Simulation summary

Sr2FeTaO6 (space group Fm-3m) by PBEsol+U (remark: not the ground state) => mean atomic volume 12.4 Å³ per atom [lab value: Sr2FeTaO6 (P21/c): volume = 12.57 Å³/atom (diffraction)]
B₄NP₃ (space group P3m1) by PBEsol (remark: doubtful) => me* 0.38 mₑ
Ca2GaGe (space group Amm2) by PBEsol => mean atomic volume 24.7 Å³ per atom
ZrCaK₂S₄ (space group P2/m) by LDA => orientationally averaged effective hole mass (harmonic average) 0.508 mₑ, G_Hill 33.36 GPa, VRH-averaged elastic modulus E 82.23 GPa, Hill-averaged Poisson ratio 0.232, longitudinal acoustic velocity (polycrystalline average) 5.622 km s⁻¹